First-principles data

formula	space group	case	method	remark	top zone-centre optical mode [cm⁻¹]	measured
AlBP2	Pmn2_1	-	r²SCAN	without LO-TO splitting	682	-
CaAl2Te4	P4/nbm	+1% biaxial strain in the (001) plane, other dimensions held	GGA-PBEsol	without LO-TO splitting	361	-
ordered Hg0.2Zn0.8S0.4Se0.6	R3m	-	HSE	without LO-TO splitting	327	-
YKSSe	R3m	-	GGA-PBEsol	without LO-TO splitting	255	-
AuZrCl6	P-1	biaxially strained by -1% in the (010) plane	rVV10	without LO-TO splitting	329	-
ZnS	P6_3mc	2.5 GPa	GGA-PBEsol	without LO-TO splitting	351	ZnS (F-43m) at ambient pressure: highest zone-centre phonon = 276.9 cm⁻¹ (inelastic neutron scattering at room temperature)
Sc2AsBi	P6_3/mmc	1.5 GPa	HSE	without LO-TO splitting	267	-
ordered Sn0.5Ge0.5S0.25Te0.75	R3m	-	GGA-PBEsol	without LO-TO splitting	200	-